Calculated properties

With LDA, we obtain for NbWS₂Te₂ (space group P6̄m2, No. 187) (remark: doubtful: it includes the strain energy of another functional's geometry) a ΔHf of -0.6 eV per atom.

Calculations on Ga₃Sb₂As (space group Imm2, No. 44) with PBE+D3(BJ) yield a calculated energy band gap of 0.0 eV.

Calculations on ScGaN2 (space group P3m1) with PET-MAD-S 1.6 (machine-learned potential) yield a cell volume per atom of 13 A^3/atom.

With PBE, we obtain for yttrium iron aluminum oxide (Y₂FeAlO₆) (space group Fm3̄m, No. 225) a net spin moment of 0.1 Bohr magnetons per atom.

With PBE, we obtain for VF₂Cl (space group P4/mmm, No. 123) (+1.5% biaxial strain in the (110) plane, other dimensions held) a net spin moment of 0.5 Bohr magnetons per atom.

Calculations on LaLuO3 (space group P3m1) with r2SCAN yield a harmonic mean of the directional hole effective masses of 1.237 m0.

With r2SCAN+D4, we obtain for Ba₃SSe₂ (space group P6̄m2, No. 187) (remark: doubtful: it includes the strain energy of another functional's geometry) a ΔHf of -2.3 eV per atom.

With PET-OMAD-S (machine-learned potential), we obtain for TaNbN2 (space group Pc) a ΔHf of -1.3 eV per atom.

With PBEsol, we obtain for half-Heusler ScPdSb (space group F-43m) (+0.75% biaxial strain in the (110) plane) (remark: without LO-TO splitting) a highest Γ-point phonon frequency of 217 cm-1.

With PBE, we obtain for Ru2Ga (space group Cmmm) (remark: doubtful: it includes the strain energy of another functional's geometry) a ΔHf of 0.2 eV per atom.

Calculations on ZrPtSi (space group Pnma) (+3% biaxial strain in the (001) plane) with r2SCAN+D3(BJ) yield an E_strain of 31.41 meV per atom and a mean in-plane stress (negative in compression) of 9.829 GPa.

With MACE-MPA-0 (machine-learned potential), we obtain for TaV2CN2 (space group P3m1) a C44 of 35.79 GPa, a Voigt-Reuss-Hill Poisson ratio ν_VRH of 0.366, a vL (polycrystal) of 6.484 km s⁻¹, an aggregate shear-wave velocity VS of 2.977 km s⁻¹ and a Debye temperature derived from elastic moduli of 467.7 K.

With PET-OMat-S (machine-learned potential), we obtain for intermetallic Li₃LaBi₂ (space group P3̄m1, No. 164) (-2% biaxial strain in the (0001) plane) (remark: without LO-TO splitting) a highest Γ-point phonon frequency of 362 cm-1.

With PBEsol, we obtain for cadmium chloride (CdCl₂) (space group R3̄m, No. 166) a calculated energy band gap of 3.3 eV. In experiments on it, the band gap is 6.4 eV (single crystal, near-normal-incidence reflectance).

With PET-OMAD-S (machine-learned potential), we obtain for an atomically thin sheet of WSSe an average in-plane Young's modulus of the sheet of 128.6 N/m.

Calculations on PtSn₃S₆Se₂ (space group Cm, No. 8) (at 2 GPa) with PBE+D3(BJ) yield an electron band mass of 0.45 m0.

Calculations on niobium arsenide (NbAs) (space group I4₁md, No. 109) (+3.6% uniaxial strain along [001]) with PBE yield an E_strain of 9.858 meV per atom and an axial stress under uniaxial loading (tensile positive) of 5.085 GPa.

Calculations on EuGeN2 (space group P3m1) (+2.4% uniaxial strain along [1-100], other dimensions held) with PBEsol yield a mean distance to the closest neighbouring atom of 1.995 Å, a minimum first-shell distance around N of 1.816 Å and a d_max from N to its first coordination shell of 2.138 Å.

Calculations on Ga₂MgSiO₆ (space group P6̄m2, No. 187) with MACE-MPA-0+D3(BJ) (machine-learned potential) yield a ΔHf of -2.2 eV per atom.

With LDA, we obtain for titanium molybdenum carbide (TiMoC₂) (space group P4/mmm, No. 123) (remark: doubtful: it includes the strain energy of another functional's geometry) a ΔHf of -0.5 eV per atom.

Calculations on In4GaAlAs6 (space group P3m1) with PBEsol yield a ΔHf of -0.2 eV per atom.

With PET-OMat-S (machine-learned potential), we obtain for cobalt nickel silicide (Co₃Ni₂Si₁₀) (space group Immm, No. 71) a lowest Γ-point phonon frequency excluding acoustic modes (imaginary reported as negative) of 90.34 cm-1.

With PBEsol, we obtain for a sheet of GaTe a ΔHf of -0.3 eV per atom.

With rev-vdW-DF2, we obtain for molybdenum arsenide (MoAs) (space group I4₁md, No. 109) (on the lattice of TaAs) a lowest Γ-point phonon frequency excluding acoustic modes (imaginary reported as negative) of 111.0 cm-1.